First-principles data

With r2SCAN, we obtain for Li₄Sr₃CaGa₂Al₂N₈ in P1̄, triclinic a formation enthalpy of -0.9 eV/atom.
With r2SCAN, we obtain for C38-type manganese aluminum germanide a ρ of 5.76 g/cm³, an energy relative to competing phases of 20 meV per atom, an E_coh of 3.76 eV/atom and a N(EF) of 0.31 per eV per atom. Experimentally, MnAlGe (P4/nmm) has a density of 5.65 g/cm³ (tetragonal).
Calculations on a neutral O monovacancy (V_O) in BiGa(BO₃)₂ in R3̄c, rhombohedral with r2SCAN yield a change in total cell magnetization due to one vacancy of 0.00 Bohr magnetons.
Calculations on Si₃O₃N₂ in Ima2, orthorhombic with HSE06 yield a calculated minimum direct band gap of 6.55 eV.
With r2SCAN, we obtain for a (201)-oriented surface of LuHfTaO₆ in P2₁2₁2₁, orthorhombic (against: GaAs) (remark: about 0.8 eV more on a face of like energy) a VBM depth below vacuum (semi-local functional) of 6.75 eV and a semi-local DFT electron affinity (EA) of 2.11 eV.
With r2SCAN, we obtain for Pb₂YSbO₆ in P2/c, monoclinic a formation enthalpy of -2.1 eV/atom.
With HSE06, we obtain for Li₂CdSiS₄ in I4̄2m, tetragonal a calculated minimum direct band gap of 2.48 eV and a calculated Eg^SOC of 2.43 eV. As measured, Li2CdSiS4 (Pmn21) has a band gap of 3.76 eV.
Calculations on Hf₄Ti₃In₂PbB₆N₂ in P3m1, trigonal with r2SCAN yield a bulk modulus of 151 GPa.